According to optPBE-vdW, YScS3 [Cmcm, orthorhombic] has a volume of 21 Å³/atom.

According to DFT (PBEsol), nickel sulfate [Cmcm, orthorhombic] (remark: not the ground state) has a largest spin moment on one atom of 1.626 μB. When NiSO4 (Cmcm) is measured, the ordered moment is 2.1 μB (CrVO4 type, for Ni, neutron diffraction).

At the WC level, substitutional Pb on the In site (PbIn) (site 2 of 2) in In2Al5As5Sb2 [Cm, monoclinic] (1 out of 6) (remark: doubtful) shows a net spin moment of the cell of 0.333 μB and a largest spin moment on one atom of 0.076 μB.

According to DFT (r2SCAN), the (110) Fe3Co3Ni surface [I4mm, tetragonal] (3.5 Å thick layer) has a density of states within about 0.2 eV of the Fermi level of 0.921 states/eV per atom, a spin polarisation near the Fermi level of -67.64 % and a largest spin moment on one atom of 3.184 μB.

According to hybrid DFT (HSE06), Cu4Zn2Sn2SeS7 [Cm, monoclinic] (intermediate defect pair) has a calculated widest gap near the Fermi level of 1.228 eV and a calculated gap between filled and empty levels of 1.228 eV.

At the DFT (PBEsol) level, a sheet of NbMo3S8 shows a work function of 5.9 eV.

At the DFT (PBEsol) level, substitutional La on the Lu site (La_Lu) in lutetium orthovanadate [C2/c, monoclinic] (1 out of 4) (remark: doubtful: it relaxed to a cell whose proportions differ from the given one's by over 8%) shows a substitution energy of 0.0 eV.

According to hybrid DFT (HSE06), substitutional Al on the Ga site (AlGa) (site 3 of 3) in Ca2Cu3ZnGa4 [P-4m2, tetragonal] (1 out of 16) (remark: doubtful: the cells may differ in a second way, such as a distortion that only some of them made, so their differences needn't come from the stated change) has a substitution energy of 0.2 eV.

According to DSH, sodium hexachloromolybdate(III) [P-31c, trigonal] has a calculated widest gap near the Fermi level of 6.439 eV, a calculated gap between filled and empty levels of 6.439 eV and a largest spin moment on one atom of 2.396 μB.

At the DFT (PBEsol) level, spinel SnGe2N4 shows an elastic Debye temperature of 629.6 K.

At the DFT (r2SCAN) level, a neutral Li-on-Os antisite defect (LiOs) in double perovskite Ba2LiOsO6 (supercell size: 40 atoms) shows a density of states within about 0.4 eV of the Fermi level of 0.449 states/eV per atom.

According to r2SCAN+SOC, the (110) SrMg4 surface [I4/m, tetragonal] (10.2 Å thick layer) has a density of states within about 0.2 eV of the Fermi level of 0.724 states/eV per atom.

According to evGW0@PBEsol, Mg3ZnSi4N8 [C2, monoclinic] has a calculated band gap of 4.8 eV.

At the DFT (r2SCAN) level, the (11-20) HgZn2S3 surface [P3m1, trigonal] (7.8 Å thick layer) shows an electron affinity of 4.2 eV.

According to DFT (r2SCAN), copper gallium oxide [Cmcm, orthorhombic] has a volume of 11 Å³/atom. In experiments on CuGaO2 (R-3m), the volume is 11.32 Å³/atom (diffraction).

At the HSE12s level, Nb substituting for Cu in MgCu2SiS4 [Pmn21] (1 in 8) shows a calculated widest gap near the Fermi level of 1.207 eV, a calculated gap between filled and empty levels of 1.207 eV, a net spin moment of the cell of 4 μB and a largest spin moment on one atom of 2.057 μB. As measured, undoped MgCu2SiS4 (orthorhombic, Pmn21) has a band gap of 3.2 eV.